First-principles data

## AsF2KSn2 [P-6m2], under 2 GPa pressure
rev-vdW-DF2 results
volume: 22.0 Å³ per atom

## ordered PbZr0.5Ti0.5O3 [Pmm2], ε_biax = -1% in the (001) plane
SCAN results
remark: doubtful
hole mass (harmonic mean over directions): 0.530 m_e

## ordered Cd0.5Zn0.5O [Pmn2_1]
PBE results
lattice constant a: 3.429 Å
lattice constant b: 6.142 Å
lattice constant c: 5.442 Å
density: 6.079 g/cm³
mean distance to the nearest neighbour: 2.045 Å

## β-sodium disulfide, ε_biax = +0.5% in the (0001) plane
PBE results
energy relative to the unstrained cell: 0.245 meV/atom
mean in-plane stress, positive in tension: 0.340 GPa

## ordered MoTe0.5S1.5 [Cm], +3% axial strain in the [001] direction
PBE+D3(BJ) results
remark: doubtful: the k-points may have missed a band edge, or a crossing of bands
electron effective mass: 0.62 electron masses

## ordered Hf0.25Zr0.5Ti0.25Si [Pmm2], under 6 GPa pressure
WC results
calculated band gap: 0.00 eV

## ordered CuMgAs0.25P0.75 [P-43m]
PBEsol results
electron effective mass: 0.07 electron masses

## CrNaS4W [P2/m]
PBEsol results
magnetic moment: 0.24 μB per atom

## hexagonal NiSe [P63/mmc]
r2SCAN results
density of states within about 0.2 eV of the Fermi level: 0.637 states/eV per atom
mean Fermi velocity: 4.090 10⁵ m/s

## h-BN [P63/mmc], +0.75% shear strain between [11-20] and [1-100]
PBE results
remark: doubtful
hole mass (harmonic mean over directions): 0.954 m_e

## Fe2Ni [Fd-3m]
r2SCAN results
magnetic moment: 1.90 μB per atom

## ordered SrS0.25Se0.75 [R-3m], +1% axial strain in the [11-20] direction
PBE results
remark: doubtful: the result may have an error that comes from the set-up or the analysis
electron effective mass: 0.40 electron masses

## ordered GaSe0.625S0.375 [P3m1]
RPBE+D3 results
remark: doubtful: it includes the strain energy of another functional's geometry
formation energy: -0.65 eV per atom

## BiMn2O7V [Cm]
LAK results
largest spin moment on one atom: 3.753 μB

## Ba2ZrTiO6 [P4mm], -2% biaxial strain in the (001) plane
PBEsol results
calculated smallest direct gap: 2.384 eV

## AlN5Sc2Y2 [R3m], ε_biax = +2.25% in the (0001) plane
PBEsol results
lattice constant a: 3.304 Å
lattice constant c: 38.86 Å
density: 4.945 g/cm³
mean distance to the nearest neighbour: 2.280 Å
shortest distance from N to its first shell of neighbours: 2.199 Å
longest distance from N to its first shell of neighbours: 2.387 Å

## K2ClBr [R-3m], +1.6% biaxial strain in the (0001) plane
PBE results
strain normal to the (0001) plane: -1.550 %

## TiTaNb2N4 [P3m1]
PET-MAD-S 1.6 (machine-learned potential) results
formation energy: -1.49 eV per atom

## ordered In0.5Ga0.5S, two-dimensional crystal, lattice fixed to that of InGaSe2
HSE03 results
calculated smallest direct gap: 2.244 eV

## F7GaNiTl2 [Imma]
r2SCAN results
magnetic moment: 0.00 μB per atom

## ordered GaAs0.25Sb0.5P0.25 [Pm], lattice fixed to that of In4AsSb2P
PBE results
remark: doubtful
density of states within about 0.2 eV of the Fermi level: 0.099 states/eV per atom

## AuAsP2Se7 [C2]
PBE results
remark: doubtful: it relaxed to a cell whose proportions differ from the given one's by over 8%
volume: 31.1 Å³ per atom

## LiNi [Pm-3m], lattice fixed to that of LiAu
PBE results
remark: doubtful
magnetic moment: 0.00 μB per atom

## In3S4Sb [I-42m]
PBEsol results
density: 4.223 g/cm³
mean distance to the nearest neighbour: 2.626 Å
lattice constant a: 5.491 Å
lattice constant c: 15.50 Å
mean distance from the In site to its 4 nearest neighbours: 2.796 Å

## hexagonal-diamond germanium [P6_3/mmc], ε_biax = -2.4% in the (0001) plane
PBEsol results
volume: 22.1 Å³ per atom
measured: unstrained Ge (Fd-3m): volume = 22.63 Å³/atom (diffraction)

## Al2As6Ga5P [R3m]
SCAN results
remark: doubtful: it includes the strain energy of another functional's geometry
formation energy: -0.45 eV per atom

## BaMgIrO4 [I4mm]
PBE results
magnetic moment: 0.14 μB per atom

## Ge2SbV [R3m]
PBE results
density of states within about 0.2 eV of the Fermi level: 0.749 states/eV per atom
mean Fermi velocity: 2.493 10⁵ m/s

## TaVS2Se2 [P3m1], on the lattice of TaReS2Se2
PBE+D3(BJ) results
calculated band gap: 0.00 eV

## lead zirconate [P4mm], ε_biax = +2.4% in the (100) plane
PBEsol results
lattice constant c: 4.353 Å
density: 7.782 g/cm³
mean distance to the nearest neighbour: 2.123 Å
shortest distance from Zr to its first shell of neighbours: 1.951 Å
longest distance from Zr to its first shell of neighbours: 2.402 Å
strain normal to the (100) plane: -1.615 %
measured: unstrained PbZrO3 (Pbam): density = 8.3 g/cm³

## Si2GeN4 [P21/m]
GLLB-SC results
hole mass (harmonic mean over directions): 1.246 m_e

## Ba3O9Ti2Zr [Pmm2], under 10 GPa pressure
HSEsol results
calculated smallest direct gap: 3.762 eV